When Ta$_{4}$Mo$_{3}$Ir (Pmmm) (+2.4% equibiaxial strain in (001)) is calculated with PET-MAD-S 1.6 (machine-learned potential), the volume is 16.9 Å³ per atom.
When WCo$_{2}$Pt (P4/mmm) is calculated with r2SCAN meta-GGA (remark: doubtful: the average over energy may be far from the value at the Fermi level itself, and can even change the other way), the density of states within about 0.2 eV of the Fermi level is 0.808 states/eV per atom.
When Sn (Fm$\bar{3}$m) is calculated with GFN1-xTB (tight binding), the volume is 20.2 Å³ per atom. Experimentally, Sn (I41/amd) has a volume of 27.05 Å³/atom (diffraction).
When Cr$_{2}$Ni$_{3}$ (I4/mmm) is calculated with GGA-PBEsol, the volume is 10.6 Å³ per atom.
We ran AK13 on GeAs2 (Pbam) and found that its calculated band gap is 1.17 eV. As measured, GeAs2 (Pbam) has a band gap of 1.06 eV (orthorhombic GeAs2 type).
We ran HSE06 hybrid DFT on TiNbC (P3m1) (P3m1 ordering, 50% unlike pairs) and found that its density of states within about 0.4 eV of the Fermi level is 0.642 states/eV per atom.
We ran r²SCAN+D3(BJ) on C$_{7}$H$_{9}$NO$_{2}$Se (P1) (remark: doubtful) and found that its mean electron effective mass is 2.88 electron masses.
We ran GGA-PBEsol on Bi$_{3}$SbO$_{2}$S$_{4}$ (Cm) (at 3 gigapascals) and found that its mean electron effective mass is 0.23 electron masses.
We ran vdW-DF2 on KSeO$_{4}$ (P$\bar{1}$) and found that its mean electron effective mass is 1.15 electron masses.
When BaIn$_{2}$B$_{2}$O$_{7}$ (Cmcm) is calculated with r2SCAN meta-GGA (remark: doubtful), the hole mass (harmonic mean over directions) is 2.111 m_e.
When GeClF3 (Cmc21) (at 3 GPa) is calculated with MACE-MPA-0+D3(BJ) (machine-learned potential), the volume is 16.8 Å³ per atom.
When CaGaPb (P6$_{3}$/mmc) is calculated with GGA-PBEsol, the density of states within about 0.4 eV of the Fermi level is 0.170 states/eV per atom.
We ran DFT-LDA on cubic Laves phase ZrCo$_{2}$ and found that its density of states within about 0.2 eV of the Fermi level is 1.261 states/eV per atom.
We ran r2SCAN meta-GGA on Y$_{2}$Pd$_{5}$Si$_{2}$ (P4/mmm) and found that its elastic constant C33 is 212.0 GPa, its elastic constant C44 is 75.83 GPa, its Poisson's ratio (Hill average) is 0.314, its longitudinal speed of sound in a polycrystal is 5.142 km/s, its transverse speed of sound in a polycrystal is 2.676 km/s and its elastic Debye temperature is 346.4 K.
We ran DFT-LDA on Rh$_{5}$Fe (P4/mmm) (at 15 gigapascals) (remark: not the ground state) and found that its density of states within about 0.2 eV of the Fermi level is 1.278 states/eV per atom, its spin polarisation near the Fermi level is 7.58 % and its largest spin moment on one atom is 1.523 μB.
We ran mBJ on K$_{4}$Cd$_{4}$As$_{2}$BiSb (I4mm) (ε$_{biax}$ = -3.6% in the (110) plane, all other strains zero) and found that its calculated band gap is 0.72 eV.
When RuSn$_{2}$ (P4/mmm) is calculated with r2SCAN meta-GGA, the elastic Debye temperature is 293.6 K.
We ran SevenNet-l3i5+D3(BJ) (machine-learned potential) on C$_{14}$H$_{18}$Au$_{2}$Cl$_{4}$N$_{2}$ (C2/m) and found that its formation energy is -0.18 eV per atom.
We ran GGA-PBEsol on MgVO2 (C2/m) and found that its bulk modulus is 164 GPa.
We ran HSE06+D3 on CS$_{2}$ (P4$_{2}$/mnm) (+2.25% equibiaxial strain in (001)) (remark: doubtful) and found that its hole mass (harmonic mean over directions) is 1.262 m_e.
When Mo3Co3Pt2 (Pmm2) is calculated with r2SCAN meta-GGA, the volume is 14.0 Å³ per atom.
When Co2FePd (P4/nmm) is calculated with GGA-PBEsol, the density of states within about 0.2 eV of the Fermi level is 0.872 states/eV per atom, the spin polarisation near the Fermi level is -64.17 %, the largest spin moment on one atom is 2.631 μB, the orbital moment of the most magnetic element is 0.051 μB, the shear modulus (Hill average) is 89.85 GPa and the Young's modulus (Hill average) is 236.8 GPa.
When Li$_{2}$CdPbO$_{4}$ (Imma) (Imma ordering, 62% unlike pairs) is calculated with r2SCAN meta-GGA, the formation energy is -1.40 eV per atom.
When Sc$_{3}$Au$_{2}$Ga (P4/mmm) is calculated with SevenNet-l3i5 (machine-learned potential), the formation energy is -0.76 eV per atom.